First-principles data

1. NaPt2Se3 (space group R-3m, rhombohedral): LDA hole mass (harmonic mean over directions) 0.511 m_e
2. N2NbZr (space group Pmma, orthorhombic): PBEsol lowest optical phonon at the zone centre (negative if imaginary) 152.3 cm⁻¹, electron-phonon coupling constant λ 0.472, electrons' mean free path at 300 K 5.071 nm
3. ordered Cs1.5Li0.5Mo0.5W0.5O4 (space group P3m1, trigonal): HSE06 lowest optical phonon at the zone centre (negative if imaginary) 21.56 cm⁻¹
4. TiNbGaAl (space group Pmmm): r2SCAN volume 16.0 Å³/atom
5. Hf2BSe (space group R3m): TM formation energy -1.08 eV/atom
6. N2NiPtSr4Zn2 (space group I4/mmm, tetragonal): HSE06 formation energy -0.32 eV/atom
7. Ta2Ru (space group I4/mmm): PBEsol bulk modulus 256 GPa
8. Au2MgSnTe4 (space group I-4, tetragonal): HSE06 computed band gap 0.24 eV
9. ordered WSe0.5STe0.5 (space group Cm, monoclinic): rVV10 volume 21.3 Å³/atom
10. HfZrTiTeSe5 (space group P1), on the lattice of HfZrTiTeS5: rVV10 computed band gap 0.00 eV
11. BeHg3S4 (space group I-42m, tetragonal), +0.5% biaxial strain in the (001) plane: r2SCAN+D3(BJ)-ATM volume 22.2 Å³/atom
12. VZn3 (space group Fm-3m, cubic): HSE06 (remark: doubtful: differences from other cells or methods may come from unequal k-meshes, smearings or other settings) largest spin moment on one atom 2.464 μB
13. AlFe2Si2 (space group P-3m1, trigonal): PBEsol lowest optical phonon at the zone centre (negative if imaginary) 170.9 cm⁻¹
14. Cs3IO (space group Pm-3m, cubic): PBEsol bulk modulus 17 GPa
15. NiTa2V3 (space group R-3m, rhombohedral): PBEsol density of states within about 0.2 eV of the Fermi level 1.122 states/eV per atom, shear modulus (Hill average) 90.63 GPa, Young's modulus (Hill average) 239.0 GPa, elastic constant C11 327.9 GPa, elastic constant C12 159.7 GPa, elastic constant C13 153.3 GPa
16. ordered Mg0.4Zn0.6S0.2Se0.8 (space group Cm, monoclinic): PBEsol formation energy -0.91 eV/atom
17. Pb2Hg2Se3Te (space group P3m1): r2SCAN (remark: without LO-TO splitting) highest zone-center phonon 151 cm-1
18. epsilon-indium(II) selenide, -2% uniaxial strain along [0001]: rev-vdW-DF2 computed band gap 0.00 eV [experiment: unstrained InSe (P-6m2): band gap = 1.31 eV (4 K, near-band-edge photoluminescence peak)]
19. ordered SbSeBr0.25Cl0.75 (space group P3m1, trigonal), -3.6% uniaxial strain along [1-100], other dimensions held: N12 computed band gap 0.97 eV
20. MgGaInSe2Te2 (space group C2): LDA computed smallest direct gap 1.052 eV
21. Cl4Cs2F2Ge (space group I4/mmm, tetragonal), at 2 GPa: r2SCAN mean electronic relative permittivity 2.666, long-wavelength refractive index (mean over directions) 1.633, birefringence (extraordinary less ordinary index) -0.065
22. AgY4Zn (space group P4/mmm, tetragonal): HSE06 formation energy -0.23 eV/atom
23. HfLuO6Sb (space group P312, trigonal): r2SCAN+D3(BJ)-ATM lowest optical phonon at the zone centre (negative if imaginary) 83.39 cm⁻¹, mean electronic relative permittivity 3.920, long-wavelength refractive index (mean over directions) 1.980, birefringence (extraordinary less ordinary index) -0.163
24. Tl4SbPBi2 (space group I-4), on the lattice of In4SbPBi2: r2SCAN density of states within about 0.2 eV of the Fermi level 0.104 states/eV per atom